Task: estimate the r2SCAN result for YIrTe (F-43m, No. 216).
Answer: volume 23 Å3/atom

Task: estimate the r2SCAN result for KLaW<sub>2</sub>O<sub>8</sub> (I-4, No. 82).
Answer: ρ 6.29 g/cm^3, formation energy with respect to competing phases 16 meV per atom and cohesive energy 6.38 eV atom⁻¹

Q: What does r2SCAN give for Ti<sub>2</sub>MoSi<sub>2</sub> (P4/mbm, No. 127)?
A: The volume is 15 Å3/atom.

Task: estimate the r2SCAN result for UHf<sub>2</sub>ZrN<sub>4</sub> (R-3m, No. 166) (remark: the magnetic order is undecided).
Answer: magnetization M 0.3 μ_B/atom

Q: What does r2SCAN give for AgHgSBr (P2/m, No. 10)?
A: The formation energy from the elements is -0.4 eV atom⁻¹.

Q: What does r2SCAN give for Ce<sub>4</sub>Ni<sub>15</sub>Al<sub>5</sub> (Cmmm, No. 65) (remark: the magnetic order is undecided)?
A: The maximum local moment m<sub>max</sub> is 0.38 μ_B, the magnetization is 0.03 T and the magnitude of the spin polarization at the Fermi level is 17 %.

Task: estimate the HSE06 result for Ca<sub>2</sub>LaPTe<sub>2</sub> (P-3m1, No. 164).
Answer: computed direct band gap 2.24 eV

Task: estimate the r2SCAN result for LiB<sub>3</sub>C (P4/mbm, No. 127).
Answer: magnetization M 0.0 μ_B/atom

Task: estimate the r2SCAN result for Cu<sub>2</sub>CoAlS<sub>4</sub> (P-4m2, No. 115).
Answer: ρ 3.96 g/cm^3, formation energy with respect to competing phases 36 meV per atom, cohesive energy 4.17 eV atom⁻¹ and total DOS at the Fermi energy 0.50 per eV per atom

Task: estimate the r²SCAN+rVV10 result for Cs<sub>2</sub>CuSbSe<sub>4</sub> (Fddd, No. 70).
Answer: volume 33 Å3/atom

Task: estimate the r2SCAN result for LiCaN (P-62m, No. 189).
Answer: bulk modulus K 87 GPa

Q: What does PBE give for MnGa<sub>4</sub>N<sub>5</sub> (I-4, No. 82)?
A: The magnetization M is 0.4 μ_B/atom.

Task: estimate the PBE result for DyPdTl (P-62m, No. 189) (remark: 4f moments left out).
Answer: magnetization M 0.0 μ_B/atom

Q: What does r²SCAN+rVV10 give for Rb<sub>2</sub>AsTe<sub>3</sub> (P2, No. 3)?
A: The volume is 39 Å3/atom.

Task: estimate the PBE result for YCo<sub>2</sub>B<sub>6</sub> (Cmmm, No. 65).
Answer: formation energy from the elements -0.3 eV atom⁻¹

Task: estimate the r2SCAN result for KAlGeO<sub>4</sub> (P6<sub>3</sub>, No. 173).
Answer: formation energy from the elements -2.5 eV atom⁻¹

Task: estimate the HSE06 result for rhombohedral LiNbO<sub>3</sub> (R3c, No. 161).
Answer: computed bandgap energy 5.0 eV
When LiNbO3 (R3c) is measured, the band gap is 4.19 eV (ultraviolet reflectivity).

Q: What does r2SCAN give for SrMnSn (P4/nmm, No. 129)?
A: The volume is 28 Å3/atom.
Measurements on it find a volume of 28.01 Å³/atom (diffraction).

Task: estimate the r2SCAN result for Bi<sub>3</sub>AsO<sub>6</sub> (R-3m, No. 166).
Answer: formation energy from the elements -1.3 eV atom⁻¹

Task: estimate the r2SCAN result for Ho<sub>2</sub>NiAl<sub>3</sub> (R-3m, No. 166) (remark: 4f moments left out).
Answer: magnetization M 0.0 μ_B/atom

Q: What does G0W0@r²SCAN give for PdO<sub>2</sub> (P6<sub>3</sub>mc, No. 186) (start: r²SCAN)?
A: The minimum direct G0W0 band gap (r2SCAN starting point) is 2.47 eV and the difference between the direct and fundamental band gaps (G0W0 from r2SCAN) is 0.39 eV.

Q: What does r2SCAN give for Ta2AlC MAX phase (P63/mmc)?
A: The shear modulus of elasticity is 129 GPa and the modulus of elasticity is 321 GPa.
As measured, it has a shear modulus of 121 GPa (polycrystal, experiment) and a Young's modulus of 292 GPa (polycrystal, experiment).

Task: estimate the r²SCAN+rVV10 result for K<sub>3</sub>As<sub>7</sub> (R-3, No. 148).
Answer: magnetization M 0.0 μ_B/atom

Task: estimate the HSE06 result for RbHgCl<sub>3</sub> (Pm-3m, No. 221).
Answer: computed direct band gap 2.19 eV